Simulation summary

With HSE06, we obtain for TiRu₂Ni₃Al₄ (No. 99) a calculated band gap of 0.00 eV.
With r2SCAN, we obtain for a (100) slab of BaSrCa₂Sb₂O (No. 107) (9.6 Å thick) a calculated band gap of 0.52 eV.
With rev-vdW-DF2, we obtain for a (001) slab of ScCr₂Te₄ (No. 12) (18.4 Å thick) a calculated band gap of 0.00 eV.
Calculations on a (010) slab of IrPTe (No. 31) (19.6 Å thick) with HSE06 yield a calculated band gap of 0.00 eV.
Calculations on TiRhAs (No. 189) with OFR2 yield a calculated band gap of 0.00 eV.
Calculations on a (112̄0) slab of SrMg₂F₆ (No. 162) (7.9 Å thick) with HSEsol yield a calculated band gap of 8.12 eV.
With PBEsol, we obtain for a (010) slab of LaSb₂ (No. 14) (3.6 Å thick) a calculated band gap of 0.00 eV. Experiment gives bulk LaSb2 (Cmce) a band gap of 0 eV (a metal, no gap).
With HSE06, we obtain for the (110) surface of Sr2HgGe (Fm-3m) (8.2 Å film) a calculated band gap of 0.00 eV.
Calculations on CaFeO₂Br (No. 12) with r2SCAN yield a calculated band gap of 0.84 eV.
With vdW-DF3-opt1, we obtain for a (010) slab of YSbS₃ (No. 11) (10.1 Å thick) a calculated band gap of 1.49 eV.
Calculations on a sheet of ZrSeTe (C2/m) (2 layers) with HSE06+D3(BJ) yield a calculated band gap of 0.32 eV.
Calculations on K5LiSbAs (R3m) with PBEsol yield a calculated band gap of 0.55 eV.
With LDA, we obtain for an atomically thin sheet of ZrSnSe₄ (No. 11) (1L) a calculated band gap of 0.63 eV.
Calculations on ordered ZrTe₁.₂₅S₀.₇₅ (No. 8) with vdW-DF-cx yield a calculated band gap of 0.00 eV.
Calculations on a (001) slab of Ti₆CrGa₅ (No. 71) (12.0 Å thick) with HSE06 yield a calculated band gap of 0.00 eV.
With SOGGA, we obtain for a (112̄0) slab of ordered Mg₀.₅Cd₀.₂₅Zn₀.₂₅O (No. 156) (8.3 Å thick) a calculated band gap of 1.42 eV.
Calculations on ZrTiS4 (P-1) with PBE0 yield a calculated band gap of 1.76 eV.
Calculations on an atomically thin sheet of TaSe₂H (No. 160) (1L) with rev-vdW-DF2 yield a calculated band gap of 2.38 eV.
Calculations on a (001) slab of Y₆CoCu₅ (No. 71) (7.2 Å thick) with r2SCAN yield a calculated band gap of 0.00 eV.
Calculations on Pb₂TeO₅ (No. 12) with PBEsol (remark: doubtful: two programs disagree under PBEsol) yield a calculated band gap of 1.37 eV.
Calculations on a (100) slab of Ti₄Nb₂CN₅ (No. 12) (4.5 Å thick) with r²SCAN+D3(BJ) yield a calculated band gap of 0.00 eV.
Calculations on RhCu2In (I-4m2) with r2SCAN yield a calculated band gap of 0.00 eV.
Calculations on the (100) surface of CaLa2ThN4 (I4/mmm) (5.1 Å film) with r2SCAN yield a calculated band gap of 1.29 eV.
With LDA, we obtain for Rb₂TiBr₄I₂ (No. 12) a calculated band gap of 1.13 eV.
With vdW-DF3-opt2, we obtain for a (101) slab of CuAl₅ (No. 123) (5.4 Å thick) a calculated band gap of 0.00 eV.
Calculations on a (100) slab of Mg₂C₃ (No. 12) (18.6 Å thick) with r2SCAN yield a calculated band gap of 1.07 eV.
With HSE12s, we obtain for a (112̄0) slab of Nb₁₀Ge₇ (No. 162) (7.8 Å thick) a calculated band gap of 0.00 eV.
With HSE06, we obtain for a (001) slab of westerveldite (FeAs) (8.9 Å thick) (remark: not the ground state) a calculated band gap of 0.00 eV. In the lab, bulk FeAs (Pnma) shows a band gap of 0 eV (metallic, no gap).
With TASK, we obtain for a (112̄0) slab of MgAcReO₆ (No. 149) (7.9 Å thick) a calculated band gap of 1.52 eV.
Calculations on Ce2Ru2Al (Cmce) with HSEsol yield a calculated band gap of 0.00 eV.
Calculations on a (0001) slab of Ba₃RuN₃ (No. 176) (10.9 Å thick) with r2SCAN (remark: doubtful: the gap is so narrow that the bands may be crossed or inverted) yield a calculated band gap of 0.04 eV.
With r²SCAN+rVV10, we obtain for ordered In₃Se₀.₂₅S₀.₇₅ (No. 166) a calculated band gap of 0.00 eV.